{"compound": "Fe2Mn", "space_group": "C2/m", "system": "-2.4% biaxial strain in (010), no Poisson relaxation", "method": "MEAM (force field)", "strain energy [meV/atom]": 14.43, "average in-plane stress (tensile positive) [GPa]": -8.512}
{"compound": "zinc-blende AlAs", "space_group": "F-43m", "method": "GFN1-xTB (tight binding)", "K0 [GPa]": 67, "experimental value": "bulk modulus 77.2 GPa"}
{"compound": "Ga3Li", "space_group": "Pm-3m", "system": "-2.4% (111) biaxial strain", "method": "LDA", "lowest optical-branch frequency at the BZ center (negative for an imaginary mode) [cm^-1]": 96.11}
{"compound": "Nb3Ru4Ti", "space_group": "P4/mmm", "system": "-1.2% (001) biaxial strain", "method": "r2SCAN", "density of states N(E) averaged over approximately EF ± 0.2 eV [states/eV per atom]": 1.105}
{"compound": "BaSrNiAsO6", "space_group": "F-43m", "method": "MACE-MPA-0 (machine-learned potential)", "K0 [GPa]": 129}
{"compound": "Cu2IN", "space_group": "C2", "method": "revTPSS", "calculated band gap [eV]": 0.00}
{"compound": "MgP2Si", "space_group": "Pna2_1", "method": "PBE", "V/N [A^3/atom]": 21.3, "experimental value": "MgP2Si (I-42d): volume 20.65 Å³/atom (diffraction)"}
{"compound": "cubic perovskite BaO3Ti", "system": "-1.6% (001) biaxial strain", "method": "revPBE", "strain energy [meV/atom]": 6.257, "average in-plane stress (tensile positive) [GPa]": -5.030}
{"compound": "HfN4Nb3", "space_group": "R-3m", "system": "at p = 4 GPa", "method": "AM05", "density of states N(E) averaged over approximately EF ± 0.2 eV [states/eV per atom]": 0.389}
{"compound": "AgI6LuRb2", "space_group": "Fm-3m", "system": "in the K2LuAgI6 lattice", "method": "PBE+D3", "me* [m0]": 0.22}
{"compound": "Br3I3K2Se", "space_group": "R3m", "method": "PBEsol", "V/N [A^3/atom]": 35.3}
{"compound": "AsGaInP", "space_group": "Pm", "method": "PBE", "remark": "doubtful: the gap is so narrow that the bands may be crossed or inverted", "calculated band gap [eV]": 0.12}
{"compound": "B4FeNa6O10", "space_group": "P-1", "method": "r2SCAN", "magnetization M [μB/atom]": 0.19}
{"compound": "Ca2CuFeO4", "space_group": "P4/mmm", "system": "+1.2% biaxial strain in the (001) plane", "method": "SevenNet-l3i5 (machine-learned potential)", "V/N [A^3/atom]": 12.7}
{"compound": "InS", "space_group": "P6_3/mmc", "method": "B3LYP", "calculated smallest direct gap [eV]": 1.907, "experimental value": "InS (Pnnm): smallest direct gap 2.44 eV (single crystal, 300 K, optical measurements)"}
{"compound": "Pb3ZrO5", "space_group": "I4/mcm", "system": "at 6 GPa", "method": "PBEsol", "dilatation ΔV/V [%]": -6.874}
{"compound": "SnGeSi2O8", "space_group": "Immm", "system": "+1.5% shear strain between [001] and [100]", "method": "PBEsol", "calculated band gap [eV]": 2.45}
{"compound": "SSeSnZn", "system": "ultrathin sheet, uniaxial strain εyy = +2%, y in-plane and ⊥ shortest lattice vector", "method": "PBEsol", "remark": "doubtful", "ionization potential (IP) [eV]": 4.98}
{"compound": "α-CTa2", "system": "-1% (0001) biaxial strain", "method": "PBEsol", "density of states N(E) averaged over approximately EF ± 0.2 eV [states/eV per atom]": 0.229, "strain energy [meV/atom]": 5.422, "average in-plane stress (tensile positive) [GPa]": -5.939}
{"compound": "C4Ge2Si5Sn", "space_group": "P3m1", "method": "GFN1-xTB (tight binding)", "K0 [GPa]": 126}
{"compound": "LiMnNBr", "space_group": "P-6m2", "system": "at 4 GPa", "method": "PBE+D3(BJ)", "V/N [A^3/atom]": 11.9}
{"compound": "C2MoTa", "space_group": "P-6m2", "method": "PBE", "density of states N(E) averaged over approximately EF ± 0.2 eV [states/eV per atom]": 0.445, "avg. Fermi velocity vF [10⁵ m/s]": 5.671}
{"compound": "MoO12W3", "space_group": "Pmm2", "method": "LDA", "remark": "doubtful: it includes the strain energy of another functional's geometry", "E_f [eV per atom]": -2.52}
{"compound": "MoMnNi2", "space_group": "P4/mmm", "method": "PBE", "remark": "not the ground state", "lowest optical-branch frequency at the BZ center (negative for an imaginary mode) [cm^-1]": 141.6}
{"compound": "O6Ru2SnSr", "space_group": "Fm-3m", "method": "TPSS", "remark": "doubtful: it includes the strain energy of another functional's geometry", "E_f [eV per atom]": -1.36}
{"compound": "O4TaV", "space_group": "Cmmm", "method": "PBE", "magnetization M [μB/atom]": 0.33}
{"compound": "nitratine (NaNO3)", "space_group": "R-3c", "system": "+1.5% biaxial strain in the (0001) plane", "method": "PBEsol", "V/N [A^3/atom]": 12.6, "experimental value": "unstrained NaNO3 (R-3c): volume 12.48 Å³/atom (293 K, diffraction)"}
{"compound": "Cu3Ti2V", "space_group": "P3m1", "system": "at p = 4 GPa", "method": "WC", "density of states N(E) averaged over approximately EF ± 0.2 eV [states/eV per atom]": 0.842}
{"compound": "Tl4Ga4S3Se5", "space_group": "P3m1", "method": "LDA", "V/N [A^3/atom]": 25.4}
{"compound": "Ga2PCl", "space_group": "R3m", "method": "PBE", "remark": "doubtful", "directionally averaged hole effective mass (harmonic mean) [m0]": 1.065}
{"compound": "NaCoZr2F11", "space_group": "C2/m", "system": "-2% uniaxial strain along [010]", "method": "PET-OMat-S (machine-learned potential)", "strain energy [meV/atom]": 2.320, "σ_uniaxial (tensile > 0) [GPa]": -2.578}
{"compound": "CeC3O6H3", "space_group": "R3m", "system": "-1% biaxial strain in the (0001) plane", "method": "r2SCAN", "calculated band gap [eV]": 0.00}